First-principles data

GLLB-SC gives tetragonal Al2SSe2 in I41md, no. 109 (at 2 GPa) a mh* (harmonic average over directions) of 0.511 m₀.
mTASK predicts that 2H-AlCuO2 in P63/mmc, no. 194 (+0.8% uniaxial strain along [11-20]) (remark: doubtful: differences from other cells or methods may come from unequal k-meshes, smearings or other settings) has an electron band mass of 0.73 m₀.
PBEsol+D3(BJ) gives BaAsF in Cmcm a computed band gap of 0.00 eV.
PET-OMat-S (machine-learned potential) gives tetragonal Pd-Cu-Ga compound Pd2CuGa in P4/mmm, no. 123 (+1.6% biaxial strain in the (001) plane, other dimensions held) a lowest optical phonon frequency at Γ (imaginary shown as negative) of 96.40 cm^-1.
HSE06 predicts that tetragonal BaWO4 (barium tungsten oxide) in I41/amd, no. 141 has a computed band gap of 6.10 eV.
In experiments on GeS2 (I-42d) at ambient pressure, the volume is 22.88 Å³/atom (diffraction). r2SCAN+D3(BJ) gives GeS2 in P42/nmc (at 2 GPa) an average volume per atom of 20.9 Å³/atom.
MACE-MPA-0 (machine-learned potential) predicts that hexagonal PuIr3B2 (plutonium iridium boride) in P6/mmm, no. 191 (+2.4% biaxial strain in the (0001) plane) has a lowest optical phonon frequency at Γ (imaginary shown as negative) of 63.89 cm^-1.
PBEsol predicts that tetragonal CsRbLi2Te2 (cesium rubidium lithium telluride) in P4mm, no. 99 has an average volume per atom of 32.8 Å³/atom.